Computed values

Within rev-vdW-DF2, Ge4SSeTe2 [Pm] (-2% biaxial strain in the (001) plane) is found to have a calculated smallest direct gap of 0.491 eV.

vanadyl molybdate (VMoO5) [I4mm, No. 107] (at the lattice parameters of HfMoO5) was studied in revTPSS, where its density of states within about 0.2 eV of the Fermi level equals 0.371 states/eV per atom.

Co3Cu3Sn2 intermetallic [Pmm2, No. 25] was studied in DFT (PBE), where its density of states within about 0.2 eV of the Fermi level equals 0.910 states/eV per atom, its spin polarisation near the Fermi level equals -42.45 % and its largest spin moment on one atom equals 1.015 μB.

Within revTPSS, Ti3Mo5CN7 [Cm] (+3.6% biaxial strain in the (010) plane) is found to have a density of states within about 0.4 eV of the Fermi level of 0.381 states/eV per atom.

Cd2ZnS2Se [Imm2] (+1% uniaxial strain along [100]) was studied in DFT (PBEsol), where its volume equals 24.0 Å³ per atom.

GeGa [I-4m2] was studied in DFT (PBE), where its volume equals 19.2 Å³ per atom.

Within SevenNet-0 (machine-learned potential), Sr2SeSO2 [Cc, No. 9] (remark: doubtful: the cells may differ in a second way, such as a distortion that only some of them made, so their differences needn't come from the stated change) is found to have a volume of 23.1 Å³ per atom.

Within rev-vdW-DF2, a sheet of WSeTe (+2.4% in-plane biaxial strain) (remark: doubtful) is found to have an ionization potential of 5.47 eV.

Within MACE-MPA-0 (machine-learned potential), BiTiO3 (bismuth titanium oxide) [R-3c, No. 167] is found to have a volume of 12.5 Å³ per atom.

Within vdW-DF, NbTiS4 (niobium titanium sulfide) [P-6m2, No. 187] (remark: doubtful: it includes the strain energy of another functional's geometry) is found to have an energy of formation of -1.26 eV per atom.

A sheet of InGaS2 (indium gallium sulfide) (+0.5% in-plane biaxial strain) was studied in optB86b-vdW (remark: doubtful), where its ionization potential equals 6.67 eV.

InAlSb2 [Cm] (-0.75% biaxial strain in the (010) plane) was studied in DFT (PBEsol), where its longest distance from Al to its first shell of neighbours equals 2.692 Å and its strain normal to the (010) plane equals 0.554 %.

Within DFT (PBEsol), Cd2SSe [P3m1, No. 156] (P3m1 ordering, 50% unlike pairs) is found to have an energy relative to the P3m1 order with 33% unlike pairs of 0.302 meV/atom.

In2PSb [P3m1, No. 156] was studied in DFT-LDA, where its density of states within about 0.2 eV of the Fermi level equals 0.062 states/eV per atom.

rock-salt ZrN [Fm-3m] (+4.5% biaxial strain in the (110) plane, other dimensions held) was studied in DFT-LDA, where its density of states within about 0.2 eV of the Fermi level equals 0.354 states/eV per atom and its mean Fermi velocity equals 9.482 10⁵ m/s.

Ga2Al4NAs5 [P3m1, No. 156] was studied in GFN1-xTB (tight binding), where its shear modulus (Hill average) equals 25.74 GPa, its Young's modulus (Hill average) equals 68.51 GPa, its elastic constant C11 equals 105.8 GPa, its elastic constant C12 equals 56.53 GPa, its elastic constant C13 equals 38.93 GPa and its elastic constant C33 equals 127.5 GPa.

Within PET-OMat-S (machine-learned potential), orthorhombic LaScO3 [Pnma] (+3% uniaxial strain along [001], other dimensions held) is found to have an energy relative to the unstrained cell of 10.05 meV/atom and a uniaxial stress, positive in tension of 7.794 GPa.

h-BN [P63/mmc] (at 1.5 GPa) was studied in PBE0, where its calculated smallest direct gap equals 5.372 eV. In experiments on BN (hexagonal (layered), P63/mmc), the smallest direct gap is 6.42 eV (film, 300 K, photocurrent excitation spectroscopy).

GaAl5P6 (gallium aluminum phosphide) [Pm, No. 6] (at the lattice parameters of GaAl5As6) was studied in r2SCAN+rVV10, where its calculated smallest direct gap equals 2.037 eV.

SnNbS2Se2 [P3m1, No. 156] (P = 8 GPa) was studied in r2SCAN+rVV10, where its density of states within about 0.2 eV of the Fermi level equals 0.443 states/eV per atom.

CaMg2Bi2 intermetallic [P-3m1, No. 164] (uniaxial strain ∥ [0001]: -1.5%) was studied in PET-MAD-S 1.6 (machine-learned potential), where its energy relative to the unstrained cell equals 1.132 meV/atom and its uniaxial stress, positive in tension equals -0.803 GPa.

Within GW (G0W0@PBEsol), SnAl2HfO6 [P4/mmm] (at 6 GPa) is found to have a calculated band gap of 2.76 eV.

Within DFT (PBE), Sr2ScNbO6 [P4/mmm] is found to have an elastic constant C33 of 273.9 GPa and an elastic constant C44 of 64.29 GPa.

Within DFT (PBEsol), TaIrO4 (tantalum iridium oxide) [P21/c, No. 14] (P = 20 GPa) (remark: doubtful: the gap is so narrow that the bands may be inverted) is found to have a hole mass (harmonic mean over directions) of 0.936 m_e.

NaCrVO5 (sodium chromium vanadium oxide) [Pmn21, No. 31] was studied in PBE+U, where its net moment equals 0.00 μB per atom.

Within HSE06@PBE, layered lithium niobite is found to have a calculated smallest direct gap of 2.371 eV.

α-molybdenum disilicide was studied in DFT (PBEsol), where its lowest optical phonon at the zone centre (negative if imaginary) equals 278.2 cm⁻¹.

Within PBE+D3, Mg3Bi2S2Cl8 [C2/m] is found to have a volume of 25.2 Å³ per atom.

Within DFT (PBEsol), YInN2 (yttrium indium nitride) [R-3m, No. 166] (P = 1.5 GPa) is found to have a calculated smallest direct gap of 1.980 eV.

Ga2AlN3 (gallium aluminum nitride) [Immm, No. 71] was studied in PET-MAD-S 1.6 (machine-learned potential), where its volume equals 9.0 Å³ per atom.

HfNbCr2Mo4 intermetallic [P4/mmm, No. 123] (uniaxial strain ∥ [001]: -1%) was studied in DFT (PBEsol), where its energy relative to the unstrained cell equals 1.611 meV/atom and its uniaxial stress, positive in tension equals -3.229 GPa.

Cs2CdSnBr2Cl4 [I4/mmm, No. 139] was studied in PET-MAD-S 1.6 (machine-learned potential), where its volume equals 33.4 Å³ per atom.